First-principles data

According to r2SCAN, OsNa$_{2}$Se$_{4}$ (No. 189) (remark: doubtful: it includes the strain energy of another functional's geometry) has an E$_{form}$ of -0.4 eV atom⁻¹. At the PBEsol level, ordered In$_{0.5}$Al$_{0.5}$As (No. 31) shows a volume of 25 A^3/atom. At the PBE level, CsSrF$_{3}$ (cesium strontium trifluoride) (No. 221) shows an electron effective mass m* of 0.46 m_e. At the LDA level, Al4As3Sb (R3m) (at 8 GPa) shows a harmonic mean of the directional hole effective masses of 0.276 m_e. According to r2SCAN, trigonal Te (P3121) (remark: doubtful: it relaxed to a cell whose proportions differ from the given one's by over 8%) has a volume of 36 A^3/atom. As measured, it has a volume of 33.77 Å³/atom (diffraction). According to optB88-vdW, half-Heusler SnPdHf has a calculated E$_{g}$ (direct) of 1.301 eV. At the LDA level, GaBPAs (No. 156) shows a density of states N(E) averaged over approximately E$_{F}$ ± 0.2 eV of 0.124 states/eV per atom. At the PBE level, InB$_{3}$Sb$_{4}$ (No. 160) shows a ρ$_{calc}$ of 5.905 g cm⁻³, a ⟨d$_{NN}$⟩ of 2.373 angstrom, an a-axis lattice constant of 3.653 angstrom, a c-axis lattice parameter of 46.30 angstrom and an average nearest-neighbor distance at the 4-coordinate B site of 2.263 angstrom. At the PET-MAD-S 1.6 (machine-learned potential) level, Be2Zn3SeTe4 (Imm2) shows a lowest ω$_{opt}$(Γ) (< 0 if imaginary) of 49.93 1/cm. At the MACE-MPA-0 (machine-learned potential) level, ZrSiTe (zirconium silicon telluride) (No. 129) shows a modulus of rigidity (Hill average) of 18.87 GPa, a modulus of elasticity (Hill average) of 48.83 GPa, a stiffness matrix element C11 of 141.9 GPa, a stiffness matrix element C12 of 37.78 GPa, a stiffness matrix element C13 of 12.23 GPa and a stiffness matrix element C33 of 34.62 GPa. According to PBEsol, PtNi3Ge2Si2 (Pm) (-1% uniaxial strain along [010]) has a density of states N(E) averaged over approximately E$_{F}$ ± 0.4 eV of 0.304 states/eV per atom, an energy relative to the unstrained structure of 0.440 meV/atom and a tension-positive uniaxial stress of -1.206 GPa. At the PBEsol level, HfNb2TiO8 (Cmm2) shows an a-axis lattice constant of 6.731 angstrom, a length of lattice vector b of 6.736 angstrom, a c-axis lattice parameter of 6.126 angstrom, a ρ$_{calc}$ of 6.458 g cm⁻³ and a ⟨d$_{NN}$⟩ of 2.013 angstrom. At the PBEsol level, SiGe (R-3m) (+1% biaxial strain in the (0001) plane, other dimensions held) shows a lowest ω$_{opt}$(Γ) (< 0 if imaginary) of 74.04 1/cm. At the HSE06@PBE level, Al$_{2}$Ga$_{3}$InN$_{6}$ (No. 115) (-2.25% biaxial (110) strain at constant perpendicular cell length) shows a calculated VBM–CBM gap of 2.7 eV. According to MACE-MPA-0 (machine-learned potential), Mg2Cd2O3S (P4/mmm) has a bulk modulus of 108 GPa. According to PBEsol, Al$_{2}$GaInP$_{4}$ (No. 25) has an E$_{form}$ of -0.4 eV atom⁻¹. At the GW (G₀W₀@PBEsol) level, SnSSe (No. 164) ((0001) biaxial strain, ε = -1.6%) shows a calculated E$_{g}$ (direct) of 1.673 eV. At the PBE level, BiSbTe4 (C2/m) shows a volume of 34 A^3/atom. At the PBEsol level, Sn$_{6}$Ni$_{2}$Co (No. 71) shows an E$_{form}$ of -0.2 eV atom⁻¹. At the PBE level, OsFeSr$_{2}$O$_{6}$ (No. 225) (remark: doubtful) shows a net spin moment of 0.6 Bohr magnetons per atom. At the PBEsol level, GaFeMo (No. 107) (+1.2% strain applied along the [001] axis) (remark: doubtful) shows a density of states N(E) averaged over approximately E$_{F}$ ± 0.2 eV of 0.741 states/eV per atom, a mean Fermi speed of 2.968 10⁵ m/s, an energy relative to the unstrained structure of 0.611 meV/atom and a tension-positive uniaxial stress of 1.330 GPa. According to PBEsol, Be$_{3}$HgS$_{2}$Se$_{2}$ (No. 25) ((010) biaxial strain, ε = +1%) has an energy relative to the unstrained structure of 1.620 meV/atom and a direction-averaged in-plane stress σ$_{ip}$ (positive for tension) of 1.574 GPa. At the PBE level, Sn$_{3}$Ge$_{2}$SiN$_{8}$ (No. 6) (-0.75% strain applied along the [100] axis) shows a distance from nitrogen to the furthest atom in its first coordination sphere of 2.058 angstrom and a mean lateral strain ε$_{lat}$ of 0.213 %. According to PBE+D3(BJ), β-caesium lead triiodide (remark: doubtful: it includes the strain energy of another functional's geometry) has a ΔE relative to Pm$\bar{3}$m of -34.96 meV/atom. According to PBE+U, Ti$_{2}$HfPb$_{3}$O$_{9}$ (No. 35) has a volume of 14 A^3/atom. According to GFN1-xTB (tight binding), Pb4SSeTe2 (Pmm2) (remark: without LO-TO splitting) has a highest phonon wavenumber at q = 0 (without LO–TO splitting) of 233 1/cm. At the PET-OMAD-S (machine-learned potential) level, ordered In$_{0.5}$Al$_{0.5}$Sb (No. 156) (-1.5% biaxial (0001) strain at constant perpendicular cell length) shows an energy relative to the unstrained structure of 4.910 meV/atom and a direction-averaged in-plane stress σ$_{ip}$ (positive for tension) of -1.705 GPa. According to r2SCAN, WGeSi (No. 63) has a volume of 14 A^3/atom. At the PBEsol level, Fe$_{2}$SrP$_{2}$ (No. 139) shows an E$_{form}$ of -0.9 eV atom⁻¹. According to PBE0@PBE, α-quartz silicon(IV) oxide (No. 154) has a calculated VBM–CBM gap of 8.3 eV. As measured, it has a band gap of 8.9 eV (α-quartz). At the PBE level, ordered Sc$_{5}$Ge$_{1.5}$Si$_{1.5}$ (No. 189) shows a calculated VBM–CBM gap of 0.0 eV. At the HSE06+D3(BJ) level, AlGa$_{3}$N$_{2}$P$_{2}$ (No. 35) ((001) biaxial strain, ε = +1.2%) shows a calculated VBM–CBM gap of 0.5 eV.